Simulation summary

Fe$_{2}$P$_{2}$O$_{7}$ in P2$_{1}$/c
functional: r2SCAN+U
volume: 11.3 Å³/atom
experiment: volume 11.11 Å³/atom (298 K, diffraction)

K2PaBr6 in P21/c
functional: r2SCAN+rVV10
volume: 34.9 Å³/atom

ZrTiCo11 in Imm2
functional: r2SCAN meta-GGA
volume: 12.1 Å³/atom

SnSc$_{4}$C$_{2}$Te in P-6m2
functional: r2SCAN meta-GGA
volume: 18.3 Å³/atom

La2Ir3CuAl4 in P-4m2
functional: r2SCAN meta-GGA
volume: 18.9 Å³/atom

La$_{4}$Ge$_{3}$ in I-43d
functional: r2SCAN meta-GGA
volume: 29.6 Å³/atom

TaIrPd2 in Amm2
functional: r2SCAN meta-GGA
volume: 15.1 Å³/atom

SnP$_{4}$O$_{11}$ in P-1
functional: r2SCAN meta-GGA
volume: 14.2 Å³/atom